First-principles data

Task: estimate the r²SCAN result for SrMgZrPt2 in I-4m2 (remark: without LO-TO splitting).
Answer: maximum zone-center phonon frequency (no LO-TO splitting) 296 cm⁻¹

Task: estimate the SevenNet-0 (machine-learned potential) result for Mg3AlN3 in P4/mmm (remark: without LO-TO splitting).
Answer: maximum zone-center phonon frequency (no LO-TO splitting) 865 cm⁻¹

Q: What does HSE06 give for Cr3MnAl2 in P4mm (on the lattice of Cr3MnGa2) (remark: without LO-TO splitting)?
A: The maximum zone-center phonon frequency (no LO-TO splitting) is 447 cm⁻¹.

Q: What does r²SCAN give for Li2MgBr4 in Cmmm (+2.25% shear strain between [100] and [001]) (remark: without LO-TO splitting)?
A: The maximum zone-center phonon frequency (no LO-TO splitting) is 341 cm⁻¹.

Task: estimate the r²SCAN result for Ti6Ga2C in P4/mmm (+1% uniaxial strain along [001]) (remark: without LO-TO splitting).
Answer: maximum zone-center phonon frequency (no LO-TO splitting) 711 cm⁻¹

Q: What does GGA-PBEsol give for CuNiSi4 in R-3m (remark: without LO-TO splitting)?
A: The maximum zone-center phonon frequency (no LO-TO splitting) is 352 cm⁻¹.

Task: estimate the MACE-MPA-0 (machine-learned potential) result for Rb4IrO4 in C2/m (on the lattice of Cs4IrO4) (remark: without LO-TO splitting).
Answer: maximum zone-center phonon frequency (no LO-TO splitting) 604 cm⁻¹

Experimentally, unstrained CuGaS2 (chalcopyrite, I-42d) has a highest zone-centre phonon of 372 cm⁻¹ (Raman spectroscopy).
Task: estimate the r²SCAN result for chalcopyrite CuGaS2 in I-42d (-3% uniaxial strain along [110], other dimensions held) (remark: without LO-TO splitting).
Answer: maximum zone-center phonon frequency (no LO-TO splitting) 378 cm⁻¹

Q: What does GGA-PBEsol give for Al3As2Sb in Imm2 (remark: without LO-TO splitting)?
A: The maximum zone-center phonon frequency (no LO-TO splitting) is 350 cm⁻¹.

Task: estimate the HSE06 result for A15 Ti3Pt (at 4.5 GPa) (remark: without LO-TO splitting).
Answer: maximum zone-center phonon frequency (no LO-TO splitting) 316 cm⁻¹

Q: What does PET-OMat-S (machine-learned potential) give for MnCoNiAl in F-43m (remark: without LO-TO splitting)?
A: The maximum zone-center phonon frequency (no LO-TO splitting) is 323 cm⁻¹.

Task: estimate the GGA-PBEsol result for MgPdF6 in Fm-3m (remark: without LO-TO splitting).
Answer: maximum zone-center phonon frequency (no LO-TO splitting) 654 cm⁻¹

Q: What does GGA-PBEsol give for KTlH2Br4 in I422 (remark: without LO-TO splitting)?
A: The maximum zone-center phonon frequency (no LO-TO splitting) is 969 cm⁻¹.

Task: estimate the LDA result for ScInN2 in I41/amd (remark: without LO-TO splitting).
Answer: maximum zone-center phonon frequency (no LO-TO splitting) 520 cm⁻¹

Q: What does HSE06 give for ZrSi4C2Ge3 in Imm2 (remark: without LO-TO splitting)?
A: The maximum zone-center phonon frequency (no LO-TO splitting) is 816 cm⁻¹.

Task: estimate the GGA-PBEsol result for NbCu2 in P6/mmm (remark: without LO-TO splitting).
Answer: maximum zone-center phonon frequency (no LO-TO splitting) 254 cm⁻¹

Task: estimate the GAM result for Co2AlGe in P4/mmm (remark: without LO-TO splitting).
Answer: maximum zone-center phonon frequency (no LO-TO splitting) 378 cm⁻¹

Task: estimate the MACE-MPA-0 (machine-learned potential) result for CaCo2Ge2 in I4/mmm (remark: without LO-TO splitting).
Answer: maximum zone-center phonon frequency (no LO-TO splitting) 263 cm⁻¹

Q: What does vdW-DF3-opt2 give for MgY3O in Pm-3m (remark: without LO-TO splitting)?
A: The maximum zone-center phonon frequency (no LO-TO splitting) is 369 cm⁻¹.

Q: What does GGA-PBEsol give for Zr6PtSi2 in P-62m (remark: without LO-TO splitting)?
A: The maximum zone-center phonon frequency (no LO-TO splitting) is 314 cm⁻¹.

Task: estimate the r²SCAN result for PrOF in P4/nmm (remark: without LO-TO splitting).
Answer: maximum zone-center phonon frequency (no LO-TO splitting) 494 cm⁻¹

Task: estimate the SevenNet-l3i5 (machine-learned potential) result for KRbI2O6 in Pm (remark: without LO-TO splitting).
Answer: maximum zone-center phonon frequency (no LO-TO splitting) 762 cm⁻¹

When BaSnO3 (Pm-3m) is measured, the highest zone-centre phonon is 723 cm⁻¹ (cubic perovskite, single crystal, LO3 mode, flux-grown, far-IR spectroscopy).
Task: estimate the GGA-PBEsol result for cubic BaSnO3 in Pm-3m (remark: without LO-TO splitting).
Answer: maximum zone-center phonon frequency (no LO-TO splitting) 617 cm⁻¹

Task: estimate the r²SCAN result for SnCdSe2 in P-4m2 (remark: without LO-TO splitting).
Answer: maximum zone-center phonon frequency (no LO-TO splitting) 179 cm⁻¹